We ran PBE on KLiTa2O6 (space group R3) (-2.4% biaxial strain in the (0001) plane) and found that its volume is 12.4 Å³ per atom. We ran optB88-vdW on cubic ReO3 (space group Pm-3m) (at 5 GPa) and found that its volume is 13.0 Å³ per atom. Measurements on ReO3 (Pm-3m) at ambient pressure find a volume of 13.02 Å³/atom (diffraction).